Computed values

- spinel In2CdSe4 (space group Fd-3m), with the lattice vectors of Lu2CdSe4: DFT (PBEsol) (remark: doubtful: the gap is so narrow that the bands may be crossed or inverted) computed smallest direct gap 0.184 eV [observed: unstrained In2CdSe4 (P-42m): smallest direct gap = 1.72 eV (photocurrent spectral response in a photoelectrochemical cell)]
- In5AlN6 (space group R3), -1.2% biaxial strain in the (0001) plane: HSE06@PBE computed smallest direct gap 1.070 eV
- GeSi7 (space group R3m), -1.5% strain applied along the [0001] axis: Tersoff (force field) energy relative to the unstrained cell 2.402 meV/atom, uniaxial stress, positive in tension -2.519 GPa
- BST50 (space group R3m), -1% biaxial strain parallel to (0001): HSEsol computed band gap 3.45 eV [observed: BaSrTi2O6 (alloy, Pm-3m): band gap = 3.46 eV (film, optical absorption edge)]
- PdCu2O4 (space group I41/a): r2SCAN meta-GGA volume 10.4 Å³ per atom
- MnNbAs2 (space group P-3m1), -2% biaxial strain parallel to (0001): r2SCAN meta-GGA net moment 0.63 μB per atom
- CdSnGe2O7 (space group C2): DFT (PBEsol) hole mass (harmonic mean over directions) 2.439 m_e
- BaSrRuPbO6 (space group I-4): HSEsol net moment 0.24 μB per atom
- PtCuAl2 (space group P-3m1): AM05 density of states within about 0.2 eV of the Fermi level 0.396 states/eV per atom, mean Fermi velocity 8.631 10⁵ m/s
- cobalt tantalate (space group P42/mnm): PBE+U largest spin moment on one atom 2.651 μB
- BaSrZrPbO6 (space group Pmmm): DFT (PBEsol) (remark: without LO-TO splitting) top optical phonon 753 cm⁻¹
- MgSn2CdO4 (space group Pm): MACE-MPA-0 (machine-learned potential) energy of formation -1.58 eV per atom